Calculated properties

Zr2CaSrO6 (Imm2)
functional: DFT-PBE
computed band gap: 3.65 eV

SiGe (Ama2), -1.6% uniaxial strain along [100]
functional: DFT (LDA)
volume: 20.4 Å³/atom

Pt2LaGeSi (Pmm2), +3% biaxial strain in the (100) plane
functional: BLYP
near-Fermi-level density of states (DOS, window half-width ≈ 0.2 eV): 0.560 states/eV per atom

PtPdAu6 (P4/mmm), +2.4% biaxial strain in the (001) plane
functional: MACE-MPA-0 (machine-learned potential)
volume: 17.5 Å³/atom

MoWS2Te2 (P-6m2), -3% uniaxial strain along [1-100]
functional: rVV10
cell length a: 3.322 Å
c lattice constant: 13.51 Å
density: 7.563 g/cm3
mean nearest-neighbor separation: 2.588 Å
minimum first-shell distance around Te: 2.720 Å
longest Te–neighbour distance in the first coordination sphere: 2.740 Å

wurtzite GaAs
functional: GFN1-xTB (tight binding)
volume: 24.1 Å³/atom
measured: GaAs (F-43m): volume 22.59 Å³/atom (diffraction)

cubic HfSrO3
functional: GW (G0W0@PBE)
computed Eg^dir: 5.921 eV
measured: HfSrO3 (Pnma): band gap 6.1 eV (film, spectroscopic ellipsometry)

Bi4Ti3O12 (C2/m), at 4 GPa
functional: PET-MAD-S 1.6 (machine-learned potential)
volume: 12.4 Å³/atom
measured: Bi4Ti3O12 (Fmmm) at ambient pressure: volume 12.97 Å³/atom (diffraction)

Al2AsSb (F-43m)
functional: r2SCAN+D3(BJ)
remark: doubtful: it includes the strain energy of another functional's geometry
formation energy from the elements: -0.36 eV atom⁻¹

Mo3WC4 (Pmm2), +2.4% biaxial strain in the (001) plane, other dimensions held
functional: rSCAN
near-Fermi-level density of states (DOS, window half-width ≈ 0.2 eV): 0.193 states/eV per atom

HfPtS4 (P2/m), -1.2% biaxial strain in the (100) plane
functional: DFT-PBE
computed Eg^dir: 0.880 eV

Sb2S2Te (I4_1md)
functional: r2SCAN+rVV10
computed Eg^dir: 1.672 eV

W2B (Pbcn)
functional: DFT-r2SCAN
density: 16.04 g/cm3
mean nearest-neighbor separation: 2.144 Å
cell length a: 4.749 Å
lattice parameter b: 6.148 Å
c lattice constant: 5.369 Å
mean B-site bond distance (CN = 6): 2.161 Å
measured: W2B (I4/mcm): density 17.09 g/cm³

NbZrC2 (P4/mmm)
functional: PET-OMAD-S (machine-learned potential)
Voigt–Reuss–Hill shear modulus: 154.3 GPa
E_VRH: 383.3 GPa
single-crystal elastic constant C11: 442.0 GPa
single-crystal elastic constant C12: 198.3 GPa
single-crystal elastic constant C13: 98.92 GPa
single-crystal elastic constant C33: 555.4 GPa
measured: Zr0.5Nb0.5C (alloy, Fm-3m): Young's modulus 451 GPa (before irradiation)

Al2TiLa3O9 (P4/mmm)
functional: DFT-r2SCAN
near-Fermi-level density of states (DOS, window half-width ≈ 0.4 eV): 0.159 states/eV per atom
spin polarization near EF: 47.82 %
largest atomic spin magnetic moment: 0.562 μ_B

VTl3Se4 (I-43m)
functional: GW (G0W0@PBE)
computed Eg^dir: 2.713 eV